Crystal, System, expt., Functional, Result
2H-zinc monosulfide, P = 2.5 GPa, ZnS (P63mc) at ambient pressure: volume = 19.81 Å³/atom (diffraction), PET-OMAD-S (machine-learned potential), volume per atom 18.6 Å3/atom
α-elemental tin, uniaxial strain ∥ [111]: -1%, "unstrained Sn (α, Fd-3m): band gap = 0.0 eV (0 K)", PBEsol, calculated E_gap 0.00 eV